Calculated properties

[PBEsol] orthorhombic Rb2AgP (Cmcm, #63): mean atomic volume = 30 A^3/atom
[rev-vdW-DF2] rhombohedral zirconium diselenide (R-3m, #166): mean atomic volume = 26 A^3/atom
[PBEsol] rhombohedral Ti2Ru3BiSb (R3m, #160), superlattice, 2/2 stacking: mean atomic volume = 17 A^3/atom
[HISS] trigonal Ni2In3 (P-3m1, #164): mean atomic volume = 17 A^3/atom [experiment: volume 17.65 Å³/atom (diffraction)]
[HSE06] trigonal Ag2AlGaO4 (P-3m1, #164), superlattice, 1/1 stacking: mean atomic volume = 12 A^3/atom
[LDA] orthorhombic magnesium metastannate (Cmcm, #63): mean atomic volume = 10 A^3/atom
[r²SCAN] orthorhombic aluminium selenide (Imm2, #44): mean atomic volume = 25 A^3/atom [experiment: Al2Se3 (Cc): volume 24.63 Å³/atom (diffraction)]
[PET-MAD-S 1.6 (machine-learned potential)] Al2AsP (P-6m2), 1 + 1 superlattice: mean atomic volume = 17 A^3/atom
[r²SCAN] orthorhombic HfV2As (Cmcm, #63): mean atomic volume = 16 A^3/atom
[PBEsol] BaSrCaMgCd2Sb2As2 (Cm), 1 + 1 superlattice: mean atomic volume = 28 A^3/atom
[HSE06] tetragonal Mn2FeIr2CoGa2 (P-4m2, #115): mean atomic volume = 14 A^3/atom
[r²SCAN] monoclinic NaAgCd2In2S6 (Pc, #7), superlattice, 2/2 stacking: mean atomic volume = 26 A^3/atom